- AgF3 (space group R-3c, #167): HSE06 calculated E_g^dir 2.38 eV, crystal density 4.48 g/cm^3
- cotunnite-type PbBr2 (space group Pnma): HSEsol calculated E_g^dir 4.08 eV, crystal density 6.75 g/cm^3, formation energy ΔE_cp relative to the most competing phases 7 meV atom⁻¹; vs experiment: optical gap = 3.97 eV (8 K, polarized reflectance), density = 6.66 g/cm³ (298 K)
- vacancy-ordered double perovskite Cs2TiI6: HSE06 calculated E_g^dir 1.82 eV
- BiBr (space group C2/m): HSE06 calculated E_g^dir 1.44 eV
- K10Pd5Cl24 (space group P4/mmm): HSEsol calculated E_g^dir 1.12 eV, crystal density 2.66 g/cm^3, formation energy ΔE_cp relative to the most competing phases 31 meV atom⁻¹
- Ca2GeSiN4 (space group Cm, #8): r2SCANh calculated E_g^dir 3.53 eV, crystal density 3.94 g/cm^3
- Na2TaNbO6 (space group R3, #146): HSE06 calculated E_g^dir 5.90 eV
- SrCaO2 (space group I41/amd, #141): HSE06 calculated E_g^dir 5.01 eV